Simulation summary

| Crystal | Symmetry | Case | Method | Remark | Result | observed |
|---|---|---|---|---|---|---|
| RuPd$_8$Fe$_2$ | C2/m | - | PBEsol | - | electronic DOS in a window of about ±0.4 eV centered on the Fermi energy 1.113 states/eV per atom; spin polarization P close to the Fermi level -17.66 %; maximum local spin moment 3.143 Bohr magnetons | - |
| Ir$_6$MnTa | P4/mmm | spins 120° spiral | LDA | - | net magnetic moment μ 0.00 μ_B/atom | - |
| CuMnSc$_2$Si$_4$ | Amm2 | on the lattice of Sc2MnCuGa4 | PBEsol+DMFT | - | calculated bandgap energy 0.00 eV | - |
| Mg$_3$BeS$_2$Te$_2$ | R3m | - | optB88-vdW | - | average electron effective mass 0.25 m0 | - |
| Nb$_2$TaAs$_3$ | Immm | at 3 GPa | PBEsol | - | V/N 17.5 Å³ per atom | - |
| CdHgZnSe3 | P3m1 | - | LDA | without LO-TO splitting | maximum zone-center phonon frequency (no LO-TO splitting) 241 cm^-1 | - |
| NiPd$_2$WGe$_2$ | P-4m2 | - | PET-OMat-S (machine-learned potential) | - | bulk modulus B 166 GPa | - |
| Al$_3$Co$_4$Nb | P4/mmm | - | r²SCAN | - | V/N 11.9 Å³ per atom | - |
| Ge$_2$Ga$_2$Te$_5$ | P-3m1 | - | r2SCAN+rVV10 | - | V/N 26.9 Å³ per atom | - |
| CdGeTeO$_6$ | P312 | - | SevenNet-l3i5 (machine-learned potential) | without LO-TO splitting | maximum zone-center phonon frequency (no LO-TO splitting) 667 cm^-1 | - |
| hexagonal tricobalt nitride | - | -1.6% biaxial strain in the (10-10) plane | r²SCAN | doubtful | strain energy E$_s$ 5.704 meV/atom; ⟨σ$_∥$⟩ (tension positive) -6.017 GPa | - |
| Mn$_6$C$_2$O | P4$_2$/mnm | - | r²SCAN | - | a 4.755 Å; length of lattice vector c 8.778 Å; crystal density 6.186 g/cm3; average distance from each atom to its closest neighbor 1.972 Å | - |
| Ru4AgRh3Co6 | Pm | - | SevenNet-l3i5 (machine-learned potential) | - | V/N 13.3 Å³ per atom | - |
| AgScO$_2$ | P6$_3$/mmc | - | HSE06 | - | calculated bandgap energy 3.62 eV | AgScO2 (R-3m): optical gap 3.8 eV (powder, diffuse reflectance) |
| Ni$_3$P$_2$ | P-4m2 | - | PET-OMat-S (machine-learned potential) | - | bulk modulus B 171 GPa | - |
| CuCd2GaTe4 | Pmn21 | - | evGW@r2SCAN | doubtful | extinction coefficient k at 589 nm 0.308 | - |